Calculated properties

ordered K₀.₅Na₀.₅TaO₃ (R3) by MACE-MPA-0+D3(BJ) (machine-learned potential) → average volume per atom 14.2 Å³/atom
cryolite-type ScNa₃Cl₆ by DFT (PBE) → average volume per atom 24.6 Å³/atom
NiCo₂Ti₃Si₃ (Amm2) by DFT (PBEsol) → average volume per atom 12.6 Å³/atom
Ir₂YSi₂ (I4/mmm) by DFT (LDA) → average volume per atom 15.8 Å³/atom; vs experiment: Ir2YSi2 (P4/nmm): volume = 16.12 Å³/atom (293 K, diffraction)
GeSiCSn (R3m) by SevenNet-0 (machine-learned potential) → average volume per atom 18.8 Å³/atom
fluorite-type barium chloride by DFT (PBEsol) → average volume per atom 31.4 Å³/atom; vs experiment: volume = 32.95 Å³/atom (diffraction)
H4MnO2BrCl (Cm) by DFT (PBE) → average volume per atom 15.2 Å³/atom
FeAs2 (Pnnm) by DFT (PBE) → average volume per atom 15.3 Å³/atom; vs experiment: volume = 15.19 Å³/atom (diffraction)
ordered Al₀.₇₅Ga₀.₂₅P (P4̄3m) by DFT (PBE) → average volume per atom 21.0 Å³/atom
In₃YAs₂Br₆ (Fmmm) by WC → average volume per atom 30.2 Å³/atom
ordered Sc₀.₇₅In₀.₁₂₅Ga₀.₁₂₅N (Immm) by PET-OMat-S (machine-learned potential) → average volume per atom 11.5 Å³/atom
ordered W₀.₇₅Mo₀.₂₅SeTe (Pm) by PET-OMat-S+D3(BJ) (machine-learned potential) → average volume per atom 22.4 Å³/atom
rubidium nickel chloride (P6₃/mmc) by r2SCAN+rVV10 → average volume per atom 24.0 Å³/atom; vs experiment: volume = 24.74 Å³/atom (diffraction)
Ti₂ZrMo₂N₅ (C2/m) by PET-OMAD-S (machine-learned potential) → average volume per atom 10.1 Å³/atom
TaTiSi₄ (C2/m) by DFT (PBE) → average volume per atom 14.7 Å³/atom
B2 MgAu (Pm-3m) by DFT (r2SCAN) → average volume per atom 17.4 Å³/atom; vs experiment: volume = 17.48 Å³/atom (diffraction)
InBTeF₄ (F4̄3m) by DFT (PBE) → average volume per atom 16.5 Å³/atom
AlAsN₂O (Cc) by SevenNet-0 (machine-learned potential) → average volume per atom 14.2 Å³/atom
M'-YTaO4 (P2/c) by DFT (PBE) → average volume per atom 12.5 Å³/atom; vs experiment: volume = 12.25 Å³/atom (diffraction)
Pt₃Se₄Te₂ (C2/m) by MACE-MPA-0 (machine-learned potential) → average volume per atom 24.1 Å³/atom
ordered GaP₀.₂As₀.₄Sb₀.₄ (Imm2) by DFT (PBE) → average volume per atom 25.5 Å³/atom
Cd2TiSnO6 (R3) by DFT (PBEsol) → average volume per atom 12.4 Å³/atom
lithium thiogallate (I4̄2d) by DFT (PBE) → average volume per atom 20.7 Å³/atom; vs experiment: LiGaS2 (Pna21): volume = 20.01 Å³/atom (diffraction)
CuRhCs₄C₄ (P3̄m1) by PET-MAD-S 1.6 (machine-learned potential) → average volume per atom 28.4 Å³/atom
ordered Sn₀.₁Ge₀.₁Si₀.₈ (Cm) by MACE-MPA-0 (machine-learned potential) → average volume per atom 22.1 Å³/atom
Pt3Au2Ag (Amm2) by PET-OMAD-S (machine-learned potential) → average volume per atom 15.9 Å³/atom
CuCdTh₄ (I422) by DFT (PBEsol) → average volume per atom 26.4 Å³/atom
InGaAlAs3 (P63mc) by DFT (r2SCAN) → average volume per atom 24.6 Å³/atom
Pb₂SnCs₃I₉ (P3̄m1) by DFT (r2SCAN) → average volume per atom 50.0 Å³/atom
InNaSeTe (C2/m) by PET-OMAD-S (machine-learned potential) → average volume per atom 27.5 Å³/atom
ZnMg₂O₃ (Immm) by DFT (PBEsol) → average volume per atom 9.5 Å³/atom
Al₆Ca₃SrO₁₃ (R3m) by rigid-ion Morse (force field) → average volume per atom 15.0 Å³/atom